Computed values

PET-OMAD-S (machine-learned potential) gives CuAu-ordered GaAlN2 (P-4m2) (at 16 GPa) an isotropic average of the lattice thermal conductivity tensor at 300 K of 191.4 W m⁻¹ K⁻¹, a lattice thermal conductivity perpendicular to the c axis at 300 K of 210.9 W m⁻¹ K⁻¹, a c-axis component of the lattice thermal conductivity tensor at 300 K of 152.6 W m⁻¹ K⁻¹ and an orientation-averaged phonon thermal conductivity at 300 K for isotopically pure material of 215.2 W m⁻¹ K⁻¹.
PET-OMAD-S (machine-learned potential) gives InGaAl3N5 (R3m) (+1.5% biaxial strain in the (0001) plane) an isotropic average of the lattice thermal conductivity tensor at 300 K of 67.66 W m⁻¹ K⁻¹, a lattice thermal conductivity perpendicular to the c axis at 300 K of 87.90 W m⁻¹ K⁻¹ and an orientation-averaged phonon thermal conductivity at 300 K for isotopically pure material of 69.19 W m⁻¹ K⁻¹.
r2SCAN meta-GGA predicts that elemental silicon (Si) (Ia-3) ((110) in-plane biaxial strain of +1.5%) (remark: metallic, and in good metals electrons carry most of the heat; the lattice part leaves out scattering by electrons, so may be too high) has an isotropic average of the lattice thermal conductivity tensor at 300 K of 36.02 W m⁻¹ K⁻¹ and an orientation-averaged phonon thermal conductivity at 300 K for isotopically pure material of 37.26 W m⁻¹ K⁻¹. Experimentally, unstrained Si (Ia-3) has a thermal conductivity of 20 W/(m K) (polycrystal, 300 K, measured total).
r2SCAN meta-GGA gives YVO4 (I41/amd) an isotropic average of the lattice thermal conductivity tensor at 300 K of 9.338 W m⁻¹ K⁻¹, a lattice thermal conductivity perpendicular to the c axis at 300 K of 8.222 W m⁻¹ K⁻¹, a c-axis component of the lattice thermal conductivity tensor at 300 K of 11.57 W m⁻¹ K⁻¹ and an orientation-averaged phonon thermal conductivity at 300 K for isotopically pure material of 9.348 W m⁻¹ K⁻¹. Experimentally, YVO4 (I41/amd) has a thermal conductivity of 9.5 W/(m K) (single crystal, along c, undoped, approximate literature average) and a thermal conductivity of 8.9 W/(m K) (in the basal plane, 295 K, quasi-one-dimensional flash method).
GGA-PBEsol gives Al2InN4Sc (R-3m) (under an applied pressure of 2.5 GPa) (remark: doubtful: the k-mesh, or the interpolation on it, may be too coarse) an isotropic average of the lattice thermal conductivity tensor at 300 K of 12.72 W m⁻¹ K⁻¹, a c-axis component of the lattice thermal conductivity tensor at 300 K of 7.823 W m⁻¹ K⁻¹ and an orientation-averaged phonon thermal conductivity at 300 K for isotopically pure material of 12.73 W m⁻¹ K⁻¹.
r2SCAN meta-GGA predicts that rutile-type zirconium oxide has an isotropic average of the lattice thermal conductivity tensor at 300 K of 18.36 W m⁻¹ K⁻¹, a lattice thermal conductivity perpendicular to the c axis at 300 K of 16.57 W m⁻¹ K⁻¹, a c-axis component of the lattice thermal conductivity tensor at 300 K of 21.94 W m⁻¹ K⁻¹ and an orientation-averaged phonon thermal conductivity at 300 K for isotopically pure material of 18.63 W m⁻¹ K⁻¹. Experiment gives ZrO2 (cubic, Fm-3m) a thermal conductivity of 2 W/(m K) (ceramic). Experiment gives ZrO2 (fluorite, Fm-3m) a thermal conductivity of 2.1 W/(m K). Experiment gives ZrO2 (phase not stated) a thermal conductivity of 2 W/(m K) (273 to 1473 K).
r2SCAN meta-GGA gives HfO8Zr3 (I-42m) an isotropic average of the lattice thermal conductivity tensor at 300 K of 3.574 W m⁻¹ K⁻¹, a lattice thermal conductivity perpendicular to the c axis at 300 K of 3.852 W m⁻¹ K⁻¹, a c-axis component of the lattice thermal conductivity tensor at 300 K of 3.018 W m⁻¹ K⁻¹ and an orientation-averaged phonon thermal conductivity at 300 K for isotopically pure material of 3.580 W m⁻¹ K⁻¹.
PET-MAD-S 1.6+D3(BJ) (machine-learned potential) gives Al3P2Sb (I-4m2) (under uniaxial strain of +2% in the [001] direction) an isotropic average of the lattice thermal conductivity tensor at 300 K of 30.91 W m⁻¹ K⁻¹, a lattice thermal conductivity perpendicular to the c axis at 300 K of 35.51 W m⁻¹ K⁻¹ and an orientation-averaged phonon thermal conductivity at 300 K for isotopically pure material of 31.31 W m⁻¹ K⁻¹.
PET-OMat-S (machine-learned potential) predicts that wurtzite-derived Mg2N3P ((100) in-plane biaxial strain of +1%) has an isotropic average of the lattice thermal conductivity tensor at 300 K of 22.05 W m⁻¹ K⁻¹ and an orientation-averaged phonon thermal conductivity at 300 K for isotopically pure material of 22.59 W m⁻¹ K⁻¹.
PET-MAD-S 1.6 (machine-learned potential) predicts that Al5N6Sc (P-4m2) ((110) in-plane biaxial strain of -0.8%) has an isotropic average of the lattice thermal conductivity tensor at 300 K of 114.7 W m⁻¹ K⁻¹, a lattice thermal conductivity perpendicular to the c axis at 300 K of 142.0 W m⁻¹ K⁻¹, a c-axis component of the lattice thermal conductivity tensor at 300 K of 60.14 W m⁻¹ K⁻¹ and an orientation-averaged phonon thermal conductivity at 300 K for isotopically pure material of 114.8 W m⁻¹ K⁻¹.
PET-MAD-S 1.6 (machine-learned potential) predicts that indium orthovanadate (InVO4) (Pnc2) has an isotropic average of the lattice thermal conductivity tensor at 300 K of 5.531 W m⁻¹ K⁻¹ and an orientation-averaged phonon thermal conductivity at 300 K for isotopically pure material of 5.535 W m⁻¹ K⁻¹.
PET-OMat-S+D3(BJ) (machine-learned potential) gives In3AlBi4 (P-43m) (remark: metallic, and in good metals electrons carry most of the heat; the lattice part leaves out scattering by electrons, so may be too high) an isotropic average of the lattice thermal conductivity tensor at 300 K of 2.841 W m⁻¹ K⁻¹ and an orientation-averaged phonon thermal conductivity at 300 K for isotopically pure material of 2.842 W m⁻¹ K⁻¹.
r2SCAN meta-GGA predicts that BiIn3P2 (I-4m2) has an isotropic average of the lattice thermal conductivity tensor at 300 K of 6.414 W m⁻¹ K⁻¹, a lattice thermal conductivity perpendicular to the c axis at 300 K of 7.526 W m⁻¹ K⁻¹ and an orientation-averaged phonon thermal conductivity at 300 K for isotopically pure material of 6.423 W m⁻¹ K⁻¹.
PET-OMat-S+D3(BJ) (machine-learned potential) predicts that zinc aluminum selenide (ZnAl2Se4) (P-42m) has an isotropic average of the lattice thermal conductivity tensor at 300 K of 10.73 W m⁻¹ K⁻¹, a lattice thermal conductivity perpendicular to the c axis at 300 K of 11.76 W m⁻¹ K⁻¹, a c-axis component of the lattice thermal conductivity tensor at 300 K of 8.683 W m⁻¹ K⁻¹ and an orientation-averaged phonon thermal conductivity at 300 K for isotopically pure material of 11.31 W m⁻¹ K⁻¹.
PET-OMat-S (machine-learned potential) predicts that beryllium telluride (BeTe) (P42/mnm) has an isotropic average of the lattice thermal conductivity tensor at 300 K of 24.01 W m⁻¹ K⁻¹, a lattice thermal conductivity perpendicular to the c axis at 300 K of 18.69 W m⁻¹ K⁻¹, a c-axis component of the lattice thermal conductivity tensor at 300 K of 34.64 W m⁻¹ K⁻¹ and an orientation-averaged phonon thermal conductivity at 300 K for isotopically pure material of 28.58 W m⁻¹ K⁻¹.
PET-OMat-S (machine-learned potential) gives MgS2Zn (P3m1) (under an applied pressure of 2 GPa) an isotropic average of the lattice thermal conductivity tensor at 300 K of 14.99 W m⁻¹ K⁻¹, a lattice thermal conductivity perpendicular to the c axis at 300 K of 15.98 W m⁻¹ K⁻¹, a c-axis component of the lattice thermal conductivity tensor at 300 K of 13.01 W m⁻¹ K⁻¹ and an orientation-averaged phonon thermal conductivity at 300 K for isotopically pure material of 15.62 W m⁻¹ K⁻¹.